First-principles data

compound  space group  system  functional  remark  maximum zone-center phonon frequency (no LO-TO splitting) [cm^-1]  experiment
ordered W0.75Mo0.25O3  Pmm2  -  PBEsol  without LO-TO splitting  1027  -
rock-salt TiN  Fm-3m  -  PBEsol  without LO-TO splitting  541  -
CuPt-ordered In2PAs  R3m  -  GFN1-xTB (tight binding)  without LO-TO splitting  326  -
ordered Hf0.25Ti0.75O2  C2/m  -  PBE  without LO-TO splitting  771  -
Ni2HgSi  P4/mmm  at 8 GPa  PBE  without LO-TO splitting  335  -
Pb3S2Se  P-3m1  -  PBE  without LO-TO splitting  220  -
ordered In0.5AlGa0.5O3  R3  +3% (0001) biaxial strain, out-of-plane dimension fixed  PBE  without LO-TO splitting  614  -
ordered Sn0.125Si0.375Ge0.5  Amm2  biaxial ε_∥ = -1%, (001) plane  PBE  without LO-TO splitting  386  -
ordered GaTe0.25Se0.75  P3m1  uniaxial strain ε = +2.25% along [11-20]  rVV10  without LO-TO splitting  277  -
NbRhCoAg  Pmmm  -  MACE-MPA-0 (machine-learned potential)  without LO-TO splitting  227  -
ordered Mg0.8Zn0.2O  R-3m  -  SevenNet-0 (machine-learned potential)  without LO-TO splitting  590  -
alpha-Zr  P63/mmc  +1.5% biaxial strain in the (10-10) plane  PET-OMat-S (machine-learned potential)  without LO-TO splitting  118  -
NiZnSe2  R-3m  biaxial ε_∥ = -0.8%, (0001) plane  PBE  without LO-TO splitting  200  -
BaTe2  I4/mcm  +2% biaxial strain in the (001) plane  PET-OMAD-S (machine-learned potential)  without LO-TO splitting  175  -
SrCdPF  P4/nmm  at the lattice parameters of BaCdPF  PBE  without LO-TO splitting  268  -
4H-SiC  P63mc  biaxial ε_∥ = +1%, (0001) plane  PBEsol  without LO-TO splitting  896  unstrained SiC (3-layer polytype, F-43m): highest zone-centre phonon = 795 cm⁻¹ (Raman)
C  R-3m  -3% biaxial strain in the (0001) plane, other dimensions held  GFN1-xTB (tight binding)  without LO-TO splitting  1704  unstrained C (diamond, Fd-3m): highest zone-centre phonon = 1332 cm⁻¹ (single crystal, T2g, Raman)
β-InSe  P63/mmc  -4.5% biaxial strain in the (0001) plane, other dimensions held  PET-OMAD-S+D3(BJ) (machine-learned potential)  without LO-TO splitting  254  unstrained InSe (P63/mmc): highest zone-centre phonon = 227 cm⁻¹ (micro-Raman at room temperature)
Ba2AlTaO6  P4/mmm  -  MACE-MPA-0 (machine-learned potential)  without LO-TO splitting  657  -
B20 CoSi  P213  -0.5% biaxial strain in the (001) plane  PBE  without LO-TO splitting  429  unstrained CoSi (B20 cubic, P213): highest zone-centre phonon = 423.4 cm⁻¹ (single crystal, 40 K, inelastic neutron scattering)
vacancy-ordered double perovskite Rb2SnBr6  -  +1% (110) biaxial strain, out-of-plane dimension fixed  PBE  without LO-TO splitting  199  -
Zr2AgIn  P4mm  -  PET-OMat-S (machine-learned potential)  without LO-TO splitting  185  -
Nb2C  P-3m1  biaxial ε_∥ = +0.8%, (0001) plane  PBE  without LO-TO splitting  595  -
AlBAsSb  R3m  -  PBE+D3(BJ)  without LO-TO splitting  597  -
Ca2Ge  Fm-3m  +1.5% biaxial strain in the (001) plane  PBE  without LO-TO splitting  187  -
GaBP2  R3m  +2% biaxial strain in the (0001) plane  PBE  without LO-TO splitting  709  -
Na2ZnHfO4  C2/m  under +2.4% shear between [010] and [100]  PBEsol  without LO-TO splitting  604  -
ordered Sn0.1Si0.4Ge0.5  I-4m2  biaxial ε_∥ = -2.4%, (001) plane  GFN1-xTB (tight binding)  without LO-TO splitting  359  -
cubic perovskite BaTiO3  -  biaxial ε_∥ = +1%, (001) plane  PBE  without LO-TO splitting  451  unstrained BaTiO3 (tetragonal perovskite, P4mm): highest zone-centre phonon = 520 cm⁻¹ (powder, 300 K, Raman spectroscopy)
HfNbO4  C2/m  -  SevenNet-0+D3(BJ) (machine-learned potential)  without LO-TO splitting  793  -
vacancy-ordered double perovskite Cs2SnCl6  Fm-3m  -2% biaxial strain in the (110) plane  PBE  without LO-TO splitting  283  unstrained Cs2SnCl6 (vacancy-ordered double perovskite, Fm-3m): highest zone-centre phonon = 308 cm⁻¹ (powder, Raman spectroscopy)
ordered Hf0.5Zr0.25Ti0.25O2  I-42m  -  PBEsol  without LO-TO splitting  732  -